Simulation summary

Mn(C<sub>3</sub>H<sub>6</sub>O)<sub>2</sub>(SCN)<sub>2</sub> (P-1) / r²SCAN+rVV10 / average volume per atom 11 Å³ per atom [experiment: volume = 12.28 Å³/atom (298 K, diffraction)]
Ag<sub>3</sub>Al<sub>2</sub>Au<sub>4</sub> (C2/m) / r2SCAN / heat of formation -0.2 eV/atom
F<sub>12</sub>Fr<sub>4</sub>Hg<sub>3</sub>Rb (Im-3m) / r2SCAN / total spin moment M<sub>spin</sub> with spin–orbit coupling (SOC) 0.96 μB per formula unit
CuK<sub>3</sub>P<sub>2</sub>S<sub>7</sub> (P2<sub>1</sub>/c) / r²SCAN+rVV10 / slope of E<sub>g</sub> versus pressure -12.4 meV/GPa / calculated bandgap volume deformation potential α<sub>V</sub> 0.27 eV / calculated rate of change of the minimum vertical gap with the natural logarithm of volume 0.47 eV / bulk modulus B 21.7 GPa
Se<sub>3</sub>Zr (Cmcm) / HSE06 / calculated min. direct gap 1.26 eV / bandgap calculated with spin–orbit coupling (SOC) 0.95 eV [experiment: Se3Zr (Se3Zr type, P21/m): optical gap = 1.25 eV]
GaLaRu (C2/m) / r2SCAN / interband ε<sub>2</sub> at 0.5 eV 63 / interband ε<sub>2</sub> at 0.75 eV 40 / interband ε<sub>2</sub> at 1 eV 28 / interband ε<sub>2</sub> at 1.25 eV 24 / interband ε<sub>2</sub> at 1.5 eV 21 / interband ε<sub>2</sub> at 2 eV 19
Al<sub>2</sub>CrZn (I-4m2) / r2SCAN / interband ε<sub>2</sub> at 3 eV 17 / interband ε<sub>2</sub> at 5 eV 11
InPd<sub>15</sub>Y<sub>4</sub> (P4/mmm) / r2SCAN / ⟨q<sub>Bader</sub>⟩(Y) 1.74 e / ⟨q<sub>Bader</sub>⟩(Pd) -0.52 e / ⟨q<sub>Bader</sub>⟩(In) 0.83 e
ScMnCo4 (F-43m) / r2SCAN / mass per unit volume 7.15 g/cm^3
Br<sub>6</sub>KU (Cc) / r²SCAN+rVV10 / average Bader volume of K 22.5 Å3 / average Bader volume of U 18.5 Å3 / average Bader volume of Br 39.6 Å3
AlTb<sub>3</sub> (Pm-3m) / r2SCAN / ⟨q<sub>Bader</sub>⟩(Tb) 0.63 e / ⟨q<sub>Bader</sub>⟩(Al) -1.89 e
C9H12BrN3O4S (P-1) / r²SCAN+rVV10 / occupation n_2p per C atom 2.7 / C 2p-band center vs. VBM (occupied states) -5.61 eV / occupation n_1s per H atom 0.7 / H 1s-band center vs. VBM (occupied states) -5.94 eV / occupation n_2p per O atom 4.6 / O 2p-band center vs. VBM (occupied states) -4.44 eV
GeNiS (Pca2<sub>1</sub>) / r2SCAN / shear modulus G 85.8 GPa / Young's modulus 210 GPa / negative ratio of transverse to axial strain 0.22 / mass per unit volume 6.11 g/cm^3 / bulk modulus B 125 GPa / universal elastic anisotropy index 0.28
CaCs<sub>4</sub>Np<sub>3</sub>O<sub>12</sub> (Im-3m) / r²SCAN+U / average Bader volume of Cs 28.2 Å3 / average Bader volume of Ca 12.9 Å3 / average Bader volume of Np 14.1 Å3 / average Bader volume of O 14.2 Å3
Ir<sub>2</sub>MgSc<sub>8</sub> (C2/m) / r2SCAN / elastic modulus c<sub>11</sub> 104 GPa / elastic modulus c<sub>12</sub> 46.1 GPa / elastic modulus c<sub>13</sub> 29.0 GPa / elastic modulus c<sub>22</sub> 122 GPa / elastic modulus c<sub>23</sub> 56.8 GPa / elastic modulus c<sub>33</sub> 103 GPa
Pb4CmF11 (R3m) / r2SCAN / average volume per atom 16 Å³ per atom
BaNiP<sub>2</sub>V (I-4m2) / r2SCAN / magnetization M 0.2 μ_B/atom
AgKRb2F6 (I4/m) / r2SCAN / nearest-neighbour bond length d(Ag–F) 2.07 Å / nearest-neighbour bond length d(K–F) 2.52 Å / nearest-neighbour bond length d(Rb–F) 2.88 Å
Au<sub>3</sub>Lu (Pmmn) / r2SCAN / elastic modulus c<sub>11</sub> 187 GPa / elastic modulus c<sub>12</sub> 93.7 GPa / elastic modulus c<sub>13</sub> 93.2 GPa / elastic modulus c<sub>22</sub> 146 GPa / elastic modulus c<sub>23</sub> 112 GPa / elastic modulus c<sub>33</sub> 207 GPa
C<sub>20</sub>H<sub>22</sub>B<sub>2</sub>N<sub>2</sub>O<sub>14</sub> (P-1) / r²SCAN+rVV10 shifted to the HSE06 gap / static refractive index n(0) 1.76 / ε<sub>∞</sub> 3.08 / n(589 nm) 1.80 / long-wavelength birefringence 0.386 / 589 nm birefringence 0.428 / Abbe value 22
WNi6Pd (P4/mmm) / r2SCAN / log-log slope of magnetic moment versus volume 4.74 / bulk modulus B 228 GPa
Si<sub>3</sub>Zr<sub>5</sub> (I4/mcm) / r2SCAN / shear modulus G 80.2 GPa / Young's modulus 200 GPa / negative ratio of transverse to axial strain 0.25 / mass per unit volume 5.87 g/cm^3 / bulk modulus B 129 GPa / universal elastic anisotropy index 0.28 [experiment: Si3Zr5 (P63/mcm): Young's modulus = 220 GPa, density = 5.9 g/cm³]
RbNpS3 (Pm-3m) / r²SCAN+rVV10 / absolute local spin moment on Np including SOC 2.12 μB / absolute local spin moment on S including SOC 0.14 μB / total spin moment M<sub>spin</sub> with spin–orbit coupling (SOC) 1.86 μB per formula unit
BLaPtRh<sub>3</sub> (P6/mmm) / r2SCAN / resistivity × MFP, worst axis 18.8 ×10⁻¹⁶ Ω m²